First-principles data

We ran PBE+D3(BJ) on aluminium arsenide (pressure: 3 GPa) and found that its atomic volume is 21.9 A^3/atom. When AlAs (F-43m) at ambient pressure is measured, the volume is 22.67 Å³/atom (diffraction).
When Pt3Cd in Pm-3m is calculated with PET-MAD-S 1.6 (machine-learned potential), the atomic volume is 16.1 A^3/atom.